First-principles data

ordered Sc0.8Al0.1In0.1N (P2/m), under biaxial strain of +4.5% in the (001) plane | DFT (LDA) | cell volume per atom 11.5 A^3/atom
Ta2YLaO8 (P2), under biaxial strain of +0.8% in the (001) plane | SevenNet-l3i5 (machine-learned potential) | cell volume per atom 13.5 A^3/atom
AlB2 (P6/mmm), under biaxial strain of -3% in the (0001) plane | DFT (PBE) | cell volume per atom 8.1 A^3/atom
α-CoNaO2 | DFT (PBEsol) | cell volume per atom 9.3 A^3/atom
CrCdSe2 (R3m) | SevenNet-0 (machine-learned potential) | cell volume per atom 27.1 A^3/atom
TiHf2GeO8 (P2), uniaxial [001] strain of -0.75% | PET-MAD-S 1.6 (machine-learned potential) | cell volume per atom 12.4 A^3/atom
alpha-NaS (P-62m), at 0.5 GPa | PBE+D3 | cell volume per atom 21.8 A^3/atom; vs lab value: NaS (R-3m) at ambient pressure: volume 26.23 Å³/atom (diffraction)
zinc-blende HgSe (F-43m), -2.4% biaxial strain in the (111) plane | DFT (r2SCAN) | cell volume per atom 28.8 A^3/atom; vs lab value: unstrained HgSe (F-43m): volume 27.98 Å³/atom (diffraction)
anatase-type SnO2, uniaxial [110] strain of -2% | PET-OMat-S (machine-learned potential) | cell volume per atom 14.1 A^3/atom; vs lab value: unstrained SnO2 (P42/mnm): volume 11.92 Å³/atom (diffraction)
GaSb | DFT (PBE) | cell volume per atom 30.0 A^3/atom
α-Ta | DFT (PBEsol) | cell volume per atom 17.7 A^3/atom; vs lab value: volume 18.01 Å³/atom (diffraction)
TiWO5 (Amm2), +1.2% biaxial strain in the (001) plane | PET-OMat-S (machine-learned potential) | cell volume per atom 13.7 A^3/atom
ZnAgN (P6_3/mmc) | PET-OMat-S (machine-learned potential) | cell volume per atom 14.0 A^3/atom
Mn2VSi (Fm-3m) | DFT (PBEsol) | cell volume per atom 11.0 A^3/atom
GeSiO4 (P321), P321 order with 25% unlike pairs | rigid-ion Morse (force field) | cell volume per atom 18.2 A^3/atom
GaMg14Ba (Amm2), under biaxial strain of -1% in the (010) plane | DFT (LDA) | cell volume per atom 22.9 A^3/atom
ordered CdSe0.25Te0.75 (R3m) | AM05 | cell volume per atom 32.7 A^3/atom
Ga2InScO6 (R3), under biaxial strain of +1.6% in the (0001) plane | MACE-MPA-0 (machine-learned potential) | cell volume per atom 11.4 A^3/atom
Ba2TiTaO6 (P4/mmm), -0.75% biaxial strain in the (001) plane | MACE-MPA-0 (machine-learned potential) | cell volume per atom 13.7 A^3/atom
Ti2N2O (Cmc2_1) | MACE-MPA-0 (machine-learned potential) | cell volume per atom 16.9 A^3/atom
HgTe (P3_221) | SevenNet-0 (machine-learned potential) | cell volume per atom 33.2 A^3/atom; vs lab value: HgTe (F-43m): volume 34.01 Å³/atom (diffraction)
KI3 (I4/mmm) | MACE-MPA-0 (machine-learned potential) | cell volume per atom 45.0 A^3/atom
MoNb (Cmmm) | DFT (r2SCAN) | cell volume per atom 16.7 A^3/atom
ordered In0.2Ga0.4Al0.4Sb (Imm2), at 6 GPa | DFT (PBEsol) | cell volume per atom 27.3 A^3/atom
WHfO4 (Pc) | DFT (PBEsol) | cell volume per atom 10.8 A^3/atom
Ba2In2O5 (Ima2), -0.75% uniaxial strain along [100] | DFT (PBEsol) | cell volume per atom 16.8 A^3/atom; vs lab value: unstrained Ba2In2O5 (Ima2): volume 16.97 Å³/atom (diffraction)
InNi2Eu2 (P4/mbm) | PBE+U | cell volume per atom 22.9 A^3/atom
Al2Mo4CO (P-3m1) | DFT (PBEsol) | cell volume per atom 12.8 A^3/atom
AsTe (Fm-3m), +1% biaxial strain in the (001) plane | SevenNet-l3i5 (machine-learned potential) | cell volume per atom 26.6 A^3/atom
Mo2S3Se (P3m1), -3% uniaxial strain along [0001] | GFN1-xTB (tight binding) (remark: doubtful: it relaxed to a cell whose proportions differ from the given one's by over 8%) | cell volume per atom 18.0 A^3/atom
ZrSe2 (P4_2/nmc) | DFT (PBE) | cell volume per atom 24.2 A^3/atom
SnO (Cmc2_1) | DFT (LDA) (remark: doubtful: it relaxed to a cell whose proportions differ from the given one's by over 8%) | cell volume per atom 16.1 A^3/atom; vs lab value: volume 19.88 Å³/atom (diffraction)